[PET-OMat-S (machine-learned potential)] orthorhombic LaAgAuSi2 (space group F222): volume = 20 Å³/atom
[vdW-DF2] rhombohedral ScBiAl2O6 (space group R3): volume = 11 Å³/atom
[OFR2] trigonal Pt3Mg2Cu (space group P-3m1): volume = 15 Å³/atom
[HSE] Ba2CaSrNb2O9 (space group P-3m1): volume = 15 Å³/atom
[PET-OMAD-S (machine-learned potential)] orthorhombic Ti3GaB (space group Cmcm): volume = 14 Å³/atom
[SevenNet-0 (machine-learned potential)] rhombohedral CoRuF6 (space group R-3), at 3 GPa: volume = 12 Å³/atom
[HISS+SOC] Ba3SnO (space group Imma): volume = 32 Å³/atom [expt.: Ba3SnO (Pm-3m): volume = 32.34 Å³/atom (diffraction)]
[HSE] RbSnBr3 (space group R-3c): volume = 38 Å³/atom
[GGA-PBEsol] cubic HfZrMn4 (space group F-43m), -0.5% uniaxial strain along [110]: volume = 14 Å³/atom
[rVV10] trigonal Hf2TaSe4Te2 (space group P3m1): volume = 27 Å³/atom
[r²SCAN+D3(BJ)] monoclinic Nb2MoS6 (space group Cm): volume = 19 Å³/atom
[PET-OMAD-S (machine-learned potential)] tetragonal AgGaSiSe4 (space group I-4): volume = 25 Å³/atom
[GGA-PBEsol] hexagonal BaPdO3 (space group P63mc): volume = 15 Å³/atom
[HSE] BaCuBSe3 (space group C2/m), at 2 GPa: volume = 24 Å³/atom
[r²SCAN] hexagonal NbAuAl (space group P-6m2): volume = 17 Å³/atom
[r²SCAN] tetragonal BaZrN2 (space group P4/nmm) (remark: doubtful: two programs disagree under PBEsol): volume = 18 Å³/atom